Relaxed structures from a DFT study of Mg on Ca's site in CaF2 (Fm-3m)

They can include metastable forms and reference structures, such as a clean host or a free molecule. Learned potentials proposed many of the starting structures, and made any amorphous part.

A periodic cell (Ca19F40Mg), relaxed in r2SCAN with forces of up to 0.10 eV/Å left:
60
Lattice="-2.7192 5.4383 8.1575 8.1575 5.4383 2.7192 -8.1575 5.4383 -2.7192" pbc="T T T"
Mg -8.151 5.436 -2.713
F -4.077 4.084 -1.353
F -6.878 6.718 -1.443
F -4.094 6.813 -1.35
Ca -2.689 2.701 0.016
Ca -5.445 5.442 -0.02
Ca 0.008 5.446 0.008
Ca -2.694 8.187 0.006
F -6.784 6.807 1.336
F -1.269 9.613 1.285
F 1.325 9.561 1.32
F -4.067 4.08 1.367
F -1.349 4.092 1.376
F 1.371 4.062 1.363
F 4.092 4.085 1.367
F -4.069 6.805 1.375
F -1.348 6.831 1.369
F 1.378 6.804 1.365
F -4.042 9.522 1.373
Ca 0.006 2.701 2.706
Ca -2.716 5.449 2.729
Ca 2.729 5.443 2.731
Ca -5.431 8.165 2.727
Ca 0.013 8.19 2.704
Ca -2.687 10.89 2.716
F -1.35 4.079 4.105
F 1.375 4.086 4.082
F -4.077 6.808 4.119
F -1.353 6.807 4.084
F 1.365 6.811 4.082
F 4.093 6.799 4.089
F 6.838 6.776 4.058
F -6.819 9.522 4.08
F -4.078 9.525 4.09
F -1.354 9.517 4.067
F 1.371 9.529 4.073
F -1.35 12.246 4.087
F -4.069 12.251 4.091
F -9.595 9.614 4.166
Ca 2.727 8.165 5.446
Ca -5.433 10.88 5.442
Ca 0.012 10.888 5.443
Ca -0.016 5.452 5.457
Ca -2.707 8.141 5.466
Ca -2.717 13.627 5.467
F -1.383 6.776 6.832
F 1.361 6.801 6.803
F -4.075 9.496 6.808
F -1.354 9.532 6.797
F 1.363 9.519 6.805
F 4.084 9.53 6.818
F -4.081 12.239 6.808
F 1.363 12.244 6.799
F -1.356 12.27 6.804
F -3.981 6.712 6.899
Ca -0.016 8.139 8.158
Ca 2.74 10.879 8.191
Ca -0.011 13.628 8.167
F 1.392 12.251 9.522
F 4.127 9.559 9.572
